Computed values

| Formula | Space group | System | Method | Result | expt. |
|---|---|---|---|---|---|
| SrPtSbO6 | P312 | at 300 K | r²SCAN | frequency below which heat is carried in 100 nm grains (50%) 68 cm-1; frequency below which heat is carried in 100 nm grains (90%) 163 cm-1 | - |
| CaTiTeO6 | P312, trigonal | - | r²SCAN | volume 13 Å³ per atom | - |
| BaP4Te2 | Pnma, orthorhombic | valence-band holes | HSE06 with spin–orbit coupling | Seebeck coefficient at 900 K (doping 1e+18 per cm³) 692 μV/K; Seebeck coefficient at 900 K (doping 1e+19 per cm³) 494 μV/K; Seebeck coefficient at 900 K (doping 1e+20 per cm³) 296 μV/K; Seebeck coefficient at 900 K (doping 1e+21 per cm³) 103 μV/K | - |
| tetragonal yttrium phosphate | - | at a temperature of 300 K | r²SCAN | lattice thermal conductivity (a) 15 W/(m K); lattice thermal conductivity (b) 15 W/(m K); lattice thermal conductivity (c) 23 W/(m K) | thermal conductivity 12.02 W/(m K) (polycrystal, 98% dense, 293 K, from thermal diffusivity and specific heat) |
| Na2PdH4 | I4/mmm, tetragonal | negative charge carriers (e⁻) | HSE06 with spin–orbit coupling | Seebeck coefficient at 300 K (doping 1e+18 per cm³) -474 μV/K; Seebeck coefficient at 300 K (doping 1e+19 per cm³) -284 μV/K; Seebeck coefficient at 300 K (doping 1e+20 per cm³) -122 μV/K; Seebeck coefficient at 300 K (doping 1e+21 per cm³) -31 μV/K | - |
| Fe2P2O7 (ferrous pyrophosphate) | P-1, triclinic | - | r2SCAN+U | highest mode slope 7.7 cm-1/GPa; highest mode Gruneisen parameter 0.65; bulk modulus 94 GPa | - |
| HfB2O5 | P21/c, monoclinic | - | HSE | electronic permittivity 3.61; refractive index 1.90; birefringence 0.022; reflectance below the gap 0.096; electronic polarisability 7.55 Å³ per formula unit | - |
| Cu2ZrS3 | C2/m, monoclinic | - | r²SCAN | energy of formation -1.0 eV per atom | - |